compound	symmetry	case	theory	result	expt.
YGa3	Pm-3m	-	vdW-DF3-opt2	density of states within about 0.2 eV of the Fermi level 0.414 states/eV per atom; mean Fermi velocity 7.456 10⁵ m/s	-
Sn2Si	P-3m1	-	LDA	density of states within about 0.2 eV of the Fermi level 0.173 states/eV per atom	-
Li2WOF5	Cm	-	HSE06	density of states within about 0.2 eV of the Fermi level 0.514 states/eV per atom	-
Zr2Ag3	I4/mmm	-	HISS	density of states within about 0.2 eV of the Fermi level 0.734 states/eV per atom	-
NiW3B4	Cm	+1.8% shear strain between [100] and [010]	PBEsol	density of states within about 0.2 eV of the Fermi level 0.387 states/eV per atom; energy relative to the unstrained cell 1.868 meV/atom; shear stress 3.364 GPa	-
TaMo	Amm2	-	LDA	density of states within about 0.2 eV of the Fermi level 0.753 states/eV per atom	-
ZrRuAl	P-62m	-	PBEsol	density of states within about 0.2 eV of the Fermi level 0.751 states/eV per atom; shear modulus (Hill average) 56.87 GPa; Young's modulus (Hill average) 152.9 GPa; elastic constant C11 239.6 GPa; elastic constant C12 146.1 GPa; elastic constant C13 126.8 GPa	-
alpha-cobalt	P63/mmc	-	PBEsol	density of states within about 0.2 eV of the Fermi level 0.845 states/eV per atom; spin polarisation near the Fermi level -61.80 %; largest spin moment on one atom 1.630 μB	ordered moment 1.71 μB (powder, for Co)
IrAgCu3	Cm	+2.4% biaxial strain in the (001) plane	HSE06	density of states within about 0.2 eV of the Fermi level 0.402 states/eV per atom; energy relative to the unstrained cell 14.88 meV/atom; mean in-plane stress, positive in tension 6.798 GPa	-
WNi3Cu2	P4/mmm	-	r2SCAN	density of states within about 0.2 eV of the Fermi level 0.758 states/eV per atom; Drude plasma energy (mean over directions) 4.919 eV; Drude plasma energy (in the basal plane) 5.046 eV; Drude plasma energy (along c) 4.655 eV; resistivity times mean free path, ρλ (mean over directions) 8.836 10⁻¹⁶ Ω m²; resistivity times mean free path, ρλ (in the basal plane) 8.579 10⁻¹⁶ Ω m²	-
TaRu4CN4	P3m1	-	PBEsol	density of states within about 0.2 eV of the Fermi level 0.805 states/eV per atom	-
TiMo2TaSi4	Pmm2	+3% uniaxial strain along [010]	HSE06	density of states within about 0.2 eV of the Fermi level 0.310 states/eV per atom; energy relative to the unstrained cell 11.21 meV/atom; uniaxial stress, positive in tension 8.479 GPa	-
L12 TaIr3	Pm-3m	at 4 GPa	HSE06	density of states within about 0.2 eV of the Fermi level 0.212 states/eV per atom; mean Fermi velocity 8.588 10⁵ m/s	-
epsilon-Cu3Sn	Pmmn	+0.8% biaxial strain in the (001) plane	PBEsol	density of states within about 0.2 eV of the Fermi level 0.267 states/eV per atom; energy relative to the unstrained cell 0.771 meV/atom; mean in-plane stress, positive in tension 1.236 GPa	-
Hf3ZrC4	Pm-3m	-	HSE03	density of states within about 0.2 eV of the Fermi level 0.069 states/eV per atom	-
Li3Cu	Fm-3m	-	r2SCAN+D3(BJ)-ATM	density of states within about 0.2 eV of the Fermi level 0.346 states/eV per atom; mean Fermi velocity 7.716 10⁵ m/s; Drude plasma energy (mean over directions) 6.527 eV; resistivity times mean free path, ρλ (mean over directions) 10.02 10⁻¹⁶ Ω m²	-
CsCl-type ruthenium monosilicide	-	-	GW (G₀W₀@PBE)	density of states within about 0.2 eV of the Fermi level 0.147 states/eV per atom	-
La2ZrTaGe2	Immm	on the lattice of La2HfZrGe2	PBEsol	density of states within about 0.2 eV of the Fermi level 1.268 states/eV per atom	-
YNiZn4	R3m	-	HSE06	density of states within about 0.2 eV of the Fermi level 0.478 states/eV per atom	-
NbWAl	I4mm	-	r2SCAN	density of states within about 0.2 eV of the Fermi level 0.412 states/eV per atom; mean Fermi velocity 4.197 10⁵ m/s; Drude plasma energy (mean over directions) 3.625 eV; Drude plasma energy (in the basal plane) 3.417 eV; Drude plasma energy (along c) 4.008 eV; resistivity times mean free path, ρλ (mean over directions) 19.09 10⁻¹⁶ Ω m²	-
A15 Mo3Sn	Pm-3n	-	WC	density of states within about 0.2 eV of the Fermi level 0.607 states/eV per atom	-
HfSn2Se5Te	Cm	on the lattice of HfPt2Se5Te	LDA	density of states within about 0.2 eV of the Fermi level 0.169 states/eV per atom	-
TiZnGa	P-6m2	-	optPBE-vdW	density of states within about 0.2 eV of the Fermi level 0.464 states/eV per atom; mean Fermi velocity 3.308 10⁵ m/s; Drude plasma energy (mean over directions) 3.117 eV; Drude plasma energy (in the basal plane) 1.957 eV; Drude plasma energy (along c) 4.636 eV; resistivity times mean free path, ρλ (mean over directions) 19.71 10⁻¹⁶ Ω m²	-
TaGe	Pnma	-	r2SCAN+SOC	density of states within about 0.2 eV of the Fermi level 0.653 states/eV per atom	-
Fe3Ga	Immm	+2% uniaxial strain along [010], other dimensions held	PBEsol+SOC	density of states within about 0.2 eV of the Fermi level 0.660 states/eV per atom; largest spin moment on one atom 2.374 μB; largest orbital moment on one atom, in size 0.075 μB	unstrained Fe3Ga (Fm-3m): ordered moment 2.5 μB (for Fe)
Ti6AuPd	Pm-3	-	PBEsol	density of states within about 0.2 eV of the Fermi level 1.170 states/eV per atom; shear modulus (Hill average) 61.62 GPa; Young's modulus (Hill average) 162.8 GPa; elastic constant C11 259.2 GPa; elastic constant C12 97.44 GPa; elastic constant C44 51.31 GPa	-
TaPt2	Immm	at 3 GPa	HSE06	density of states within about 0.2 eV of the Fermi level 0.411 states/eV per atom; mean Fermi velocity 7.566 10⁵ m/s	-
SrMgIn3	I-4m2	-	r2SCAN	density of states within about 0.2 eV of the Fermi level 0.244 states/eV per atom; Drude plasma energy (mean over directions) 4.262 eV; Drude plasma energy (in the basal plane) 4.743 eV; Drude plasma energy (along c) 3.084 eV; resistivity times mean free path, ρλ (mean over directions) 25.46 10⁻¹⁶ Ω m²; resistivity times mean free path, ρλ (in the basal plane) 20.84 10⁻¹⁶ Ω m²	-
TaW2MoP4	Amm2	-	HSE12s	density of states within about 0.2 eV of the Fermi level 0.277 states/eV per atom	-
Fe2Co3Ge	P-3m1	-	WC	density of states within about 0.2 eV of the Fermi level 0.924 states/eV per atom; spin polarisation near the Fermi level -61.02 %; largest spin moment on one atom 2.787 μB	-
LaAgZn2Al	Imm2	-	HISS	density of states within about 0.2 eV of the Fermi level 0.507 states/eV per atom	-
Zr8CN	Fm-3m	-	LDA	density of states within about 0.2 eV of the Fermi level 1.007 states/eV per atom	-